{"compound": "As1 S1 Th1", "space_group": "No. 129", "method": "r2SCAN meta-GGA", "phonon-limited resistivity at 300 K along the best direction [μΩ cm]": 25.36, "ratio of the highest to the lowest resistivity by direction": 6.67, "phonon-limited resistivity at 77 K by Ziman's formula in r2SCAN [μΩ cm]": 7.57, "rise of the phonon-limited resistivity with temperature at 300 K in r2SCAN [% per K]": 0.34, "Drude lifetime of the electrons at 300 K in r2SCAN [fs]": 4.9, "plasma energy in r2SCAN [eV]": 5.30}
{"compound": "CsBaIrH₆ (cesium barium iridium hydride)", "space_group": "No. 216", "method": "HSE06 hybrid DFT", "calculated band gap [eV]": 4.13}
{"compound": "Cs₂LiInF₆ (cesium lithium indium fluoride)", "space_group": "No. 225", "method": "DD-r2SCANH with spin-orbit coupling", "excess of the least direct gap over the band gap by DD-r2SCANH [eV]": 0.00}
{"compound": "intermetallic PtPb₃Bi", "space_group": "No. 136", "method": "r2SCAN+rVV10", "calculated band gap [eV]": 0.00}
{"compound": "As7 Cu3 Ge4", "space_group": "No. 5", "method": "PBEsol, Reuss's bound at 300 K", "Reuss bulk modulus at 300 K by PBEsol [GPa]": 72.8}
{"compound": "YSc2I4Br2", "space_group": "P-3m1", "method": "r2SCAN+rVV10", "volume [Å³/atom]": 31.6}
{"compound": "KSrTa₂O₆ (potassium strontium tantalum oxide)", "space_group": "No. 123", "method": "r2SCAN+rVV10", "density [g/cm³]": 7.58, "energy above competing phases [meV/atom]": 3, "cohesive energy [eV/atom]": 6.80, "states at Fermi level [per eV per atom]": 0.17}
{"compound": "Li4 O5 Te1", "space_group": "No. 2", "method": "HSE06 hybrid DFT", "remark": "without LO-TO splitting", "highest zone-center phonon [cm-1]": 765}
{"compound": "Ta₂RuH (tantalum ruthenium hydride)", "space_group": "No. 140", "method": "linear response in PBEsol", "electron-phonon coupling λ": 1.04}
{"compound": "BaIn2O4", "space_group": "Fd-3m", "method": "r2SCAN meta-GGA", "highest vibration at Γ, without the longitudinal shift [cm⁻¹]": 597, "frequency of the strongest infrared line [cm⁻¹]": 324, "share of the strongest infrared line in the strength of all [%]": 79, "strength of the strongest infrared line [km/mol per formula unit]": 3479, "strength per volume of all the infrared lines [km/mol per Å³]": 39.32}
{"compound": "Cs1 O2 Sb1", "space_group": "No. 15", "system": "temperature: 300", "method": "r2SCAN meta-GGA", "share of the heat-carrying phonons' scattering that is by four-phonon collisions at 300 K by the Boltzmann equation in r2SCAN [%]": 23, "free path beyond which half of the heat is carried at 300 K by the Boltzmann equation in r2SCAN [nm]": 5.6}
{"compound": "K2NiF4-type Ca₂GeO₄", "method": "HSE06 hybrid DFT", "calculated least direct gap [eV]": 5.65, "density [g/cm³]": 4.42, "energy above competing phases [meV/atom]": 133, "observed": "density 4.42 g/cm³ (K2NiF4 type, 298 K, X-ray density, X-ray powder diffraction)"}
{"compound": "ScBeZn", "space_group": "Imma", "method": "linear response in PBEsol", "electron-phonon coupling λ": 0.51}
{"compound": "NaNbS2", "space_group": "P63/mmc", "method": "r2SCAN meta-GGA", "density [g/cm³]": 4.20, "energy above competing phases [meV/atom]": 6, "cohesive energy [eV/atom]": 4.78}
{"compound": "SrSnS₂ (strontium tin sulfide)", "space_group": "No. 166", "method": "r2SCAN meta-GGA", "magnetic moment [μB/atom]": 0.00}
{"compound": "AgP₂ (silver phosphide)", "space_group": "No. 14", "method": "r2SCAN meta-GGA", "mean mass of the heavier carrier [mₑ]": 0.52}
{"compound": "LiMgGe", "space_group": "F-43m", "method": "r2SCAN, for the best-conducting or the mean polarisation", "energy of the lowest plasmon for the best-conducting or the mean polarisation [eV]": 2.26}
{"compound": "defect chalcopyrite CdIn2Se4", "space_group": "I-4", "method": "r2SCAN+rVV10", "Fröhlich coupling α of the electrons": 0.46, "binding of the electrons' large polaron [meV]": 10.9, "Fröhlich coupling α of the holes": 0.94, "binding of the holes' large polaron [meV]": 22.6, "mean energy of the longitudinal polar phonons [meV]": 24, "static permittivity behind the polarons": 10.1}
{"compound": "post-perovskite NaZnF₃", "method": "r2SCAN, of the electrons alone, at long wavelengths", "refractive index": 1.480, "birefringence": 0.043, "observed": "NaZnF3 (Pnma): refractive index 1.44 (powder, at 589 nm, grain immersion in white light)"}
{"compound": "Br1 Nd1 O1", "space_group": "No. 129", "method": "r2SCAN+rVV10", "lowest optical vibration at Γ [cm⁻¹]": 93, "highest vibration at Γ, with the longitudinal shift [cm⁻¹]": 550, "least principal static permittivity": 10.16}
{"compound": "LaSbPo", "space_group": "P21/m", "method": "r2SCAN+rVV10", "formation energy [eV/atom]": -1.31}
{"compound": "alpha-ZrNI", "method": "r2SCAN+rVV10, averaged at 300 K", "mean hole mass [mₑ]": 0.45}
{"compound": "tetragonal WO₃", "space_group": "No. 129", "method": "r2SCAN+rVV10", "density [g/cm³]": 6.96, "energy above competing phases [meV/atom]": 18, "cohesive energy [eV/atom]": 6.55, "observed": "WO3 (P21/c): density 7.16 g/cm³, cohesive energy 2439.8 kJ/mol (standard enthalpy of atomisation at 298 K)"}
{"compound": "Ge1 In1 P1", "space_group": "No. 44", "method": "r2SCAN meta-GGA", "calculated least direct gap [eV]": 0.69}
{"compound": "intermetallic LuPt", "space_group": "No. 221", "method": "r2SCAN, from the optical spectrum", "plasma energy of the free electrons [eV]": 7.66}
{"compound": "B2 In1 O6 Tl1", "space_group": "No. 148", "method": "HSE06 hybrid DFT", "calculated band gap [eV]": 3.28}
{"compound": "CsVBr₃ (cesium vanadium bromide)", "space_group": "No. 194", "method": "r2SCAN+U+rVV10", "volume [Å³/atom]": 31.0, "observed": "volume 31.36 Å³/atom (diffraction)"}
{"compound": "PbScInS4", "space_group": "Pnma", "method": "r2SCAN+rVV10", "magnetic moment [μB/atom]": 0.00}
{"compound": "Ge1 Hg2 O4", "space_group": "No. 70", "method": "HSE06 hybrid DFT", "calculated band gap [eV]": 2.84}
{"compound": "delafossite CuAlO2", "space_group": "R-3m", "method": "an optimally tuned hybrid (PBE-based, with a spin-orbit correction)", "calculated excess of the least direct gap over the band gap, by the optimally tuned hybrid [eV]": 0.46}
{"compound": "LiMg₂Pd₂Sb₂ (lithium magnesium palladium antimonide)", "space_group": "No. 115", "method": "r2SCAN meta-GGA", "resistivity at 300 K [μΩ cm]": 14.5}
{"compound": "Cd2 O6 Te1 Zn1", "space_group": "No. 142", "method": "r2SCAN+rVV10", "magnetic moment [μB/atom]": 0.00}